Calculated properties

| Formula | Symmetry | System | lab value | Theory | Result |
|---|---|---|---|---|---|
| δ-molybdenum mononitride | P63mc, #186 | uniaxial [0001] strain of +2% | unstrained MoN (P63mc): volume 10.01 Å³/atom (diffraction) | PET-OMat-S (machine-learned potential) | atomic volume 10 Å³/atom |
| alpha-NaS | P-62m | - | - | PBE | electron effective mass m* 0.38 m0 |